{"formula": "wolframite nickel(II) tungstate", "case": "+1.5% biaxial strain parallel to (001), zero out-of-plane strain", "measured": "NiWO4 (P2/c): ordered moment 2.25 μB (for Ni, by neutron diffraction, on a single crystal)", "xc": "mBJ", "highest spin magnetic moment among all atomic sites [Bohr magnetons]": 1.812}
{"formula": "Y₁₁Ni₄In₉", "sg": "No. 65", "xc": "PBE", "highest spin magnetic moment among all atomic sites [Bohr magnetons]": 0.000}
{"formula": "LiCrMn₃O₈", "sg": "No. 160", "xc": "r²SCAN", "highest spin magnetic moment among all atomic sites [Bohr magnetons]": 3.020}
{"formula": "NiO", "sg": "R-3m", "case": "+3% biaxial strain in the (0001) plane", "measured": "unstrained NiO (NaCl type, rhombohedrally distorted, R-3m): ordered moment 1.8 μB (for Ni)", "xc": "r²SCAN", "highest spin magnetic moment among all atomic sites [Bohr magnetons]": 1.573}
{"formula": "V2S3Se", "case": "sheet, +1% biaxial strain in its plane", "xc": "HSEsol", "remark": "doubtful: the run may have ended in a false, metastable or unconverged electronic or spin state", "highest spin magnetic moment among all atomic sites [Bohr magnetons]": 1.223}
{"formula": "LiFeS2O8", "sg": "C2/m", "case": "at 6 GPa", "measured": "LiFeS2O8 (P21/c) at ambient pressure: ordered moment 4.33 μB (for Fe, 1.85 K, neutron powder diffraction)", "xc": "SCAN", "highest spin magnetic moment among all atomic sites [Bohr magnetons]": 4.181}
{"formula": "Bi2Mn2Fe2O9", "sg": "P21/c", "xc": "r²SCAN", "highest spin magnetic moment among all atomic sites [Bohr magnetons]": 3.940}
{"formula": "Tl₂Ba₂CuO₆ (Tl2201)", "sg": "No. 139", "case": "biaxial ε∥ = +1.5%, (100) plane", "xc": "PBE", "highest spin magnetic moment among all atomic sites [Bohr magnetons]": 0.043, "strain energy [meV atom⁻¹]": 2.308}
{"formula": "VCuI₂H", "sg": "No. 10", "xc": "PBEsol", "remark": "doubtful: differences from other cells or methods may come from unequal k-meshes, smearings or other settings", "highest spin magnetic moment among all atomic sites [Bohr magnetons]": 1.766}
{"formula": "Hf₆Co₁₅Ni₈", "sg": "No. 225", "xc": "PBE", "highest spin magnetic moment among all atomic sites [Bohr magnetons]": 1.860}
{"formula": "TaVO₅", "sg": "No. 62", "xc": "PBE+U", "highest spin magnetic moment among all atomic sites [Bohr magnetons]": 0.000}
{"formula": "LiPdCrF6", "sg": "P-31c", "xc": "PBE+U", "highest spin magnetic moment among all atomic sites [Bohr magnetons]": 2.860}